DFT results

* orthorhombic V2NiRh in Cmcm, No. 63, +2% uniaxial strain parallel to [100]: r2SCAN meta-GGA mean atomic volume 12.7 Å³/atom
* rhombohedral CdHg2S2Se in R3m, No. 160, under biaxial strain of -2.25% in the (0001) plane: Stillinger-Weber (force field) mean atomic volume 25.2 Å³/atom
* monoclinic Rh5Ge in C2/m, No. 12, pressure: 3 GPa: SevenNet-l3i5 (machine-learned potential) mean atomic volume 14.2 Å³/atom
* Nb3In in P4/mmm: r2SCAN+SOC mean atomic volume 18.8 Å³/atom; vs observed: Nb3In (Pm-3n): volume = 18.64 Å³/atom (diffraction)
* NaAgGaBO4 in I-4: DFT (PBEsol) mean atomic volume 10.9 Å³/atom
* monoclinic Tl2YBiS4 in P2/m, No. 10: r2SCAN meta-GGA mean atomic volume 26.8 Å³/atom
* MoTaS2Te2 in P-6m2: rev-vdW-DF2 mean atomic volume 22.0 Å³/atom
* MgAgZn2Te4 in Ama2: DFT (PBEsol) mean atomic volume 29.7 Å³/atom
* monoclinic Cs2ZnSnTeSe3 in Cm, No. 8: r2SCAN meta-GGA mean atomic volume 34.5 Å³/atom
* monoclinic Ta2W5 in C2/m, No. 12: r2SCAN meta-GGA mean atomic volume 16.4 Å³/atom
* LaScAg2Cd2As4 in P3m1: HSE06 hybrid DFT mean atomic volume 22.7 Å³/atom
* rhombohedral GaBN2 in R3m, No. 160: r2SCAN meta-GGA mean atomic volume 8.6 Å³/atom
* tetragonal As3S3O2 in I4/mmm, No. 139: r2SCAN+D3(BJ) mean atomic volume 15.9 Å³/atom
* tetragonal HfFeNi6 in P4/mmm, No. 123: DFT (PBEsol) mean atomic volume 11.5 Å³/atom
* rhombohedral Y3Co7Au2 in R-3m, No. 166: HSE06 hybrid DFT (remark: doubtful) mean atomic volume 17.2 Å³/atom
* triclinic ordered CuZn0.5Cd0.5GaS3 in P1, No. 1: r2SCAN+D3(BJ) mean atomic volume 19.5 Å³/atom